compound  symmetry  case  theory  remark  result  measured
Al3GaSe3Te  Cm  -  PBE+D3(BJ)  doubtful  electron effective mass 0.36 electron masses  -
As2CdSrZn(11-20) surface  P3m1  8.6 Å film  PBEsol  -  mean distance to the nearest neighbour 2.644 Å; distance between the film's outermost nuclei 6.946 Å; shortest distance between two atoms 2.494 Å  -
Cu3Sn(0001) surface  P6_3/mmc  6.5 Å film  PBE  -  surface energy 0.92 J/m²  -
CdInAlO4  R3m  neutral Al vacancy, 28-atom cell  PBE  -  net spin moment of the cell 3 μB; largest spin moment on one atom 0.456 μB  -
CGe2Si  Cm  -  PBEsol  -  lattice constant a 11.62 Å; lattice constant b 3.549 Å; lattice constant c 6.297 Å  -
MnS  R-3m  substitutional iron on the manganese site (Fe_Mn), 1 in 14  PBEsol  doubtful: the moment doesn't fit the electron count, so bands are partly filled on this k-mesh  net spin moment of the cell 3.439 μB; largest spin moment on one atom 3.916 μB  -
ZrSiC2  R3m  Ga substituting for Si, 1 in 7  r2SCAN  -  calculated widest gap near the Fermi level 1.417 eV; calculated gap between filled and empty levels 0.000 eV  -
Mn2O7V2(110) surface  C2/m  15.0 Å film  PBEsol  -  ionization energy 5.17 eV  Mn2O7V2 (phase not stated): ionisation energy 5.5 eV (film, UPS)
β-MoTe2  -  two-dimensional (2D) nanosheet, 2 layers  PBE+D3(BJ)  -  work function 4.43 eV  MoTe2 (1T' (monoclinic), P21/m): work function 4.5 eV (film, UPS)
ordered MoS0.5Se1.5  P-6m2  substitutional chlorine on the sulfur site (Cl_S), 1 in 6  LDA  doubtful: it includes the strain energy of another functional's geometry  substitution energy 1.17 eV  -
Li2NbO6Ta  R3  -  HSE06@PBE  -  calculated widest gap near the Fermi level 5.470 eV; calculated gap between filled and empty levels 5.470 eV  -
B2 AlFe  -  substitutional silicon on the aluminum site (Si_Al), 1 in 16  PBE  -  lattice constant a 2.876 Å; mean distance from the doped site to its 8 nearest neighbours 2.397 Å; change in volume per atom -0.655 %  -